Simulation summary

## 3R-moly disulfide [R3m], ε$_{biax}$ = -3% in the (0001) plane
PET-MAD-S 1.6+D3(BJ) (machine-learned potential) results
volume: 17 Å³ per atom
measured: unstrained MoS2 (R3m): volume = 17.68 Å³/atom (diffraction)

## B20 CoSi [P213]
GFN1-xTB (tight binding) results
volume: 11 Å³ per atom

## MnNi3F8 [P2/m], -1.6% biaxial strain in the (001) plane
PET-OMat-S (machine-learned potential) results
volume: 12 Å³ per atom

## Ge1 Ni2 Si1 [P2$_1$/m]
PET-OMat-S (machine-learned potential) results
volume: 13 Å³ per atom

## Mg1 Se2 Zn1 [R3m], at 3 GPa
DFT-r2SCAN results
volume: 23 Å³ per atom

## W3Mo2 [C2/m], +1.6% biaxial strain in the (001) plane
DFT-r2SCAN results
volume: 16 Å³ per atom

## F3 N3 Sb4 [C2/m]
DFT-PBE results
volume: 17 Å³ per atom

## CoNiGeSi [P21/m]
DFT-PBEsol results
volume: 12 Å³ per atom

## Co2Cu [P-3m1], +2% biaxial strain in the (0001) plane
MACE-MPA-0 (machine-learned potential) results
volume: 12 Å³ per atom

## Ge1 O6 Sn1 Zn2 [R3], ε$_{biax}$ = -1% in the (0001) plane
DFT-PBE results
volume: 11 Å³ per atom

## Al6 Cu1 Ir1 [P-6m2]
RPBE results
volume: 16 Å³ per atom

## N3 Ti2 Zr1 [Immm], ε$_{biax}$ = -1% in the (001) plane
DFT-PBE results
volume: 10 Å³ per atom

## Cu1 O2 Sn1 [Imma]
DFT-PBE results
remark: not the ground state
volume: 19 Å³ per atom

## As1 Ga2 Sb1 [Pmm2], ε$_{biax}$ = -1.2% in the (100) plane
DFT-PBE results
volume: 26 Å³ per atom

## willemite-II trisilicon tetranitride, under uniaxial strain of +0.75% in the [111] direction
DFT-PBEsol results
volume: 10 Å³ per atom
measured: unstrained Si3N4 (P63/m): volume = 10.42 Å³/atom (diffraction)

## Ti2Ta2NbCo5 [P4/mmm], -1.5% biaxial strain in the (110) plane
DFT-PBEsol results
volume: 13 Å³ per atom